We ran DFT-r2SCAN on Ti3ON (R3c) and found that its optical dielectric constant (real part, 633 nm) is 3.9 and its imaginary part of the dielectric function at 633 nm is 17.
We ran r²SCAN+rVV10 on Pu2CuTlSe4 (Cmcm) and found that its c-axis hole mass m_h,c is 1.4 m₀ and its a-axis hole effective mass is 1.5 m₀.
We ran DFT-r2SCAN on IrWTa14 (Cmmm) and found that its reflectivity at 450 nm is 51 %, its reflectivity at 550 nm is 52 %, its reflectivity at 633 nm is 55 % and its reflectivity at 650 nm is 56 %.
We ran DFT-r2SCAN on BaCu2V2O8 (P-1) and found that its volume is 13.0 Å³ per atom. Measurements on BaCu2V2O8 (I-42d) find a volume of 12.72 Å³/atom (diffraction).
When MoPuPaO6 (P-31c) is calculated with DFT-r2SCAN, the volume is 14.3 Å³ per atom.
When MnSbTe2I (C2/m) is calculated with r²SCAN+rVV10 shifted to the HSE06 gap, the long-wavelength index of refraction is 3.51, the high-frequency dielectric constant is 12.3, the n at 589 nm is 4.79, the birefringence Δn at long wavelengths is 0.671, the birefringence at 589 nm is 1.816 and the E_onset (direct absorption, α = 1/μm) is 1.80 eV.
We ran r²SCAN+rVV10 on K3Y3PuS8 (R-3m) and found that its density of states effective mass for electrons is 6.8 m₀, its effective density of states at the conduction band edge at room temperature is 4.4e+20 cm^-3, its ΔE to next CB (same spin) is 0.09 eV, its absolute energy difference between the majority- and minority-spin conduction band edges is 1.15 eV, its valence-band hole effective mass is 2.1 m₀ and its effective hole mass for density of states calculations is 2.0 m₀.
When ordered In0.25Ga0.75 (P6_3/mmc) is calculated with DFT-r2SCAN, the Ga 4p orbital occupancy per atom is 1.7 and the band center ε_4p − E_F of occupied Ga states is -4.15 eV.
We ran DFT-r2SCAN on TiMnSi (Pnma) and found that its formation energy per atom is -0.65 eV atom⁻¹.
We ran DFT-r2SCAN on InLaCa2O (P4/mmm) and found that its mean Ca Bader volume is 15.2 Å^3, its mean La Bader volume is 25.4 Å^3, its mean In Bader volume is 50.2 Å^3 and its mean O Bader volume is 15.4 Å^3.
We ran r²SCAN+rVV10 on UBi3Rb3Se8 (R-3m) and found that its formation energy per atom is -1.04 eV atom⁻¹.
We ran r²SCAN+rVV10 on Sn2Ca3S7 (P6_3) and found that its Sn 5s orbital occupancy per atom is 1.1, its occupied Sn 5s band centre relative to the VBM is -7.73 eV, its Sn 5p orbital occupancy per atom is 2.0, its S 3p orbital occupancy per atom is 5.0 and its occupied S 3p band centre relative to the VBM is -1.53 eV.
When MnPd3Pt4 (C2/m) is calculated with DFT-r2SCAN, the electronic DOS at the Fermi energy is 1.36 per eV per atom.
When Ir2Mg4LaCa (Amm2) is calculated with DFT-r2SCAN, the magnitude of the La quadrupole coupling constant is 41.8 MHz and the highest nuclear quadrupole resonance frequency of lanthanum is 8.86 MHz.
We ran r²SCAN+U+rVV10 on Mn3Na2Br8 (R-3m) and found that its ΔE_hull is 21 meV/atom and its ρ is 3.89 g/cc.
We ran DFT-r2SCAN on Pt2LaGe (Cmcm) and found that its bulk modulus B_0 is 126 GPa.